DFT results

LiIn7Ge7O28S in P1, (001) surface
functional: r2SCAN
surface energy: 0.94 J/m²

Pd2Sc in P6222
functional: PBEsol
bulk modulus: 148 GPa

Heusler FeCo2Si, (110) surface
functional: PET-MAD, on structures that it relaxed and DFT didn't
remark: on (110), next to Co and Fe
barrier to splitting adsorbed CO by a learned potential, which relaxed the structures: 1.87 eV
transition-state energy for splitting CO by a learned potential, which relaxed the structures: -0.48 eV

Al2Zn11Mg10Si21P44 in C2
functional: LAK
formation energy: -0.48 eV per atom

In3AsSe6 in P-1
functional: HSE06+D3
formation energy: -0.49 eV per atom

AlB2-type VB2 in P6/mmm, temperature: 1600
functional: PET-MAD
difference between the largest and the smallest expansion along the cell's axes, from 300 K to 1600 K, in dynamics under a universal potential: 7.1 10⁻⁶/K

Sc15VRu8OsPt7 in Cm
functional: r2SCAN
Young's modulus: 185 GPa

VCdO3 in P21/c
functional: r2SCAN+U
energy above competing phases: 51 meV/atom

CaSrSi in P4/nmm
functional: HSE06
theoretical least direct gap: 1.07 eV
theoretical band gap with spin-orbit coupling: 0.83 eV

Sc4C3 in I-43d
functional: r2SCAN
density: 3.84 g/cm³
energy above competing phases: -46 meV/atom
cohesive energy: 6.21 eV/atom

SnS in P21/m
functional: HSE06+D3
volume: 22.7 Å³ per atom
expt.: SnS (Pnma): volume = 24.54 Å³/atom (diffraction)

ZnMg2N2 in Ibam
functional: r2SCAN
magnetic moment: 0.00 μB per atom

AuPd2Ca5 in I4/mcm
functional: r2SCAN
bulk modulus: 41 GPa

Ga7MnCuAg7O8S8 in P1
functional: r2SCAN
formation energy: -1.00 eV per atom

Ru5Al7Si in I4mm
functional: r2SCAN
volume: 13.4 Å³ per atom

Hf2CN in I41/amd, dilute Cu solute
functional: r2SCAN
heat of solution of Cu: 2.15 eV
heat of solution of Cu at saturation: 2.15 eV
change of volume by one atom of Cu: -0.1 Å³
excess of the heat at saturation over that from the element: 0.00 eV

WSe2 in P63/mmc, (0001) surface
functional: r2SCAN+rVV10
semilocal ionisation energy: 4.83 eV
semilocal electron affinity: 3.96 eV
expt.: ionisation energy = 5.3 eV ((0001) face, photoemission); WSe2 (P63/mmc): electron affinity = 4 eV (n-type)

AgGeNH3I3 in Cc, carriers: holes
functional: HSE06
hole mass in HSE06, in the lightest direction: 0.38 mₑ
hole mass in HSE06, in the heaviest direction: 0.62 mₑ
assured density-of-states mass of the holes in HSE06: 0.47 mₑ
complexity factor of the holes in HSE06: 0.9
assured complexity factor of the holes in HSE06: 0.9
least vertical distance from the holes' band to the next, near its edge, in HSE06: 0.21 eV

Ho2Co2Al in Immm
functional: r2SCAN
remark: 4f moments left out
largest atomic moment: 1.12 μB
magnetisation: 0.00 T
size of the spin polarisation at Fermi level: 0.00 %
lead of parallel spins over the best other order: -16 meV per magnetic atom

GaCsPo2 in I4/mcm
functional: HSE06
formation energy: -0.66 eV per atom

BeSi4O9 in Aem2
functional: a search for surface states (r2SCAN)
theoretical reach of empty surface states into the gap: 0.23 eV
theoretical reach of filled surface states into the gap: 0.78 eV
theoretical part of the gap that surface states fill: 1.01 eV

Sb4TeSe5 in Cm
functional: r2SCAN+rVV10
binding energy of a hydrogen-like donor: 0.8 meV
orbital radius of a hydrogen-like donor: 147.2 Å
static permittivity that screens a point charge: 62.8

MoW2Ta in Pmma, (111) surface
functional: r2SCAN
work function: 4.48 eV

ErRbO2 in R-3m
functional: r2SCAN
density: 7.12 g/cm³
energy above competing phases: -108 meV/atom

W2HfB3 in Cmcm
functional: r2SCAN
formation energy: -0.58 eV per atom

Ir4Cu3O12 in Im-3
functional: r2SCAN
remark: the magnetic order is undecided
magnetic moment: 0.27 μB per atom

Hf2Tm2O7 in Ama2, (110) surface, against: InP
functional: r2SCAN
remark: 4f levels left out
semilocal ionisation energy: 6.75 eV
semilocal electron affinity: 2.43 eV

Ti3KN4 in R-3m
functional: PBEsol
magnetic moment: 0.00 μB per atom

TaAgRb2O4 in P4/mmm
functional: r2SCAN
volume: 16.5 Å³ per atom

Ba4Al6O12(O2) in R3m
functional: r2SCAN
theoretical band gap: 3.51 eV

GdZn2CoN16H32Cl8 in P2/m
functional: r2SCAN+rVV10
remark: the magnetic order is undecided
magnetic moment: 0.08 μB per atom

SrSc3Os2Ge in P4/nmm
functional: r2SCAN
volume: 21.0 Å³ per atom